Computed values

Calculations on Rb6Na4Tl12Pb [#204] with r²SCAN+rVV10 yield a shear modulus G of 12 GPa and a tensile modulus of 30 GPa.
Calculations on orthorhombic GeS with the study of doping limits (r²SCAN+rVV10, against HSE06's band edges) yield an n-type dopability limit below the conduction-band minimum (CBM) of 0.64 eV and a p-type doping limit relative to the valence band maximum of -0.28 eV.
Calculations on Mn2Ge3O8 [#12] with hybrid DFT (HSE06) yield a magnetic moment of 0.00 μ_B/atom.
With r²SCAN+rVV10, we obtain for ScIn2 [#65] an equilibrium crystal shape (ECS) elongation of 1.04, an equilibrium crystal shape (ECS) flatness of 1.05, a Wulff-averaged surface energy of 1.102 J m-2, a 5 nm particle formation energy of -0.288 eV per atom and a Wulff shape sphericity Ψ of 0.93.
With the study of doping limits (r²SCAN, against HSE06's band edges), we obtain for TbSnO3Cl [#12] an n-type dopability limit below the conduction-band minimum (CBM) of 0.50 eV and a p-type doping limit relative to the valence band maximum of 1.24 eV.
Calculations on Ta2W2O11 [#166] with hybrid DFT (HSE06) yield a calculated Eg (direct) of 4.33 eV and a bandgap calculated with spin–orbit coupling (SOC) of 4.18 eV.
When BaTaS3 (P63/mmc) is measured, the volume is 23.31 Å³/atom (diffraction). Calculations on BaTaS3 [#194] with r²SCAN+rVV10 yield a mean atomic volume of 23.2 Å³/atom.
With r²SCAN+rVV10, we obtain for a (10-1)-oriented Hf3ZrN surface [#10] an E_vac − EF of 4.32 eV.
With hybrid DFT (HSE06), we obtain for CuAu-ordered Ga2SbAs [P-4m2] a valence band complexity factor Nv*K* from HSE06 of 0.7, a hole mass mh along the lowest-mass direction with the HSE06 hybrid functional of 0.26 m0, a HSE06-calculated hole mass mh along the highest-mass direction of 0.37 m0, a HSE06 minimum direct VB1–VB2 splitting near the VBM of 0.09 eV, an assured HSE06 complexity factor for holes of 0.7 and an assured DOS mass md* for holes from HSE06 of 0.23 m0.
With hybrid DFT (HSE06), we obtain for simonite TlHgAs3S6 a calculated Eg (direct) of 2.29 eV.
Calculations on a (11-22)-oriented Nb2Co3Ge surface [#194] with DFT (r2SCAN) yield a surface energy σ of 2.48 J m-2.
Calculations on PdCrTiO6 [P42nm] with r²SCAN+U yield a magnetic moment of 0.22 μ_B/atom.
Calculations on a (210)-oriented Gd3GaN surface [#221] with DFT (r2SCAN) yield an E_vac − EF of 3.06 eV.
Calculations on dolomite-type SrMg(CO3)2 with DFT (r2SCAN) yield a bulk modulus K of 90 GPa.
Calculations on Nb6PtAu [Pm-3] with r²SCAN, with faces that a learned potential relaxed and DFT didn't yield a formation energy of a 5 nm nanoparticle from MLIP-relaxed slabs (no DFT relaxation) of 0.078 eV per atom.
Calculations on Mg7RuBe8Si16P32 [#1] with HSEsol yield a magnetic moment of 0.00 μ_B/atom.
Calculations on a (10-2)-oriented CaGa(HAsO4)(AsO4)·2H2O surface [#4] with r²SCAN+rVV10 yield an E_vac − E_VBM of 6.83 eV.
With r²SCAN+rVV10, we obtain for a (031)-oriented Ca3Ni2Ga9 surface [#71] (treated as non-magnetic) an E_vac − EF of 3.67 eV.
Calculations on CsBiTe2 [#166] with hybrid DFT (HSE06) yield a calculated bandgap of 1.59 eV.
Calculations on LuMgCrS4 [Imma] with DFT (r2SCAN) yield a mean atomic volume of 21.1 Å³/atom.
Calculations on a (100)-oriented CsBiCdTe3 surface [#63] (atoms: as cut) with r²SCAN+rVV10 (remark: a learned potential puts a cut that couldn't be used 0.05 J/m² lower) yield a depth of the valence band maximum below the vacuum level in semilocal DFT of 5.09 eV and an electron affinity (semilocal DFT) of 4.06 eV.
Calculations on a (010)-oriented SbAsSe3 surface [#14] with r²SCAN+D4 yield an E_vac − E_VBM of 5.52 eV.
With r²SCAN+U, we obtain for Cu8CoMn7O16 [#2] a mean atomic volume of 11.5 Å³/atom.
Calculations on SrMg2Bi2 [#164] with DFT (r2SCAN) yield a crystal density of 5.73 g/cm^3, a formation energy ΔEcp relative to the most competing phases of -107 meV/atom and a crystal binding energy relative to isolated atoms of 2.72 eV per atom.
With DFT (r2SCAN), we obtain for Ca3Ag3Zn2 [#63] a formation enthalpy of -0.30 eV per atom.
With r²SCAN+rVV10, we obtain for Al2CO [#186] a magnetic moment of 0.00 μ_B/atom.
Calculations on a (110)-oriented MgTe surface [#216] with HSE06, as a correction to r²SCAN+rVV10 yield an ionisation potential at the HSE06 level of 6.34 eV and a HSE06 electron affinity of the most stable surface of 2.84 eV.
With DFT (r2SCAN), we obtain for Ti12Ga3Ge [Pmmm] a calculated bandgap of 0.00 eV.
With r²SCAN+U, we obtain for Na4Ni5O10 [#2] a bulk modulus K of 122 GPa.
Calculations on Cu2ZnSnTe3Se [P1] with hybrid DFT (HSE06) yield a calculated bandgap of 0.60 eV.
With r²SCAN with independent particles and G0W0's gap, we obtain for Sr3Nb2O8 [#166] (gap: G0W0, wavelength: 589, thickness: 500) a variation of the optical absorption onset with polarisation of 0.20 eV, an abs. coeff. (589 nm) of 0.00 per μm, a maximum theoretical power conversion efficiency (PCE) of a solar absorber layer 500 nm thick of 0.0 %, a high-frequency dielectric constant ε∞ in the independent-particle approximation of 3.45 and an Abbe coefficient of 46.7.
Calculations on a (110)-oriented SrMg16Al12 surface [#217] with DFT (r2SCAN) yield a surface energy σ of 0.75 J m-2.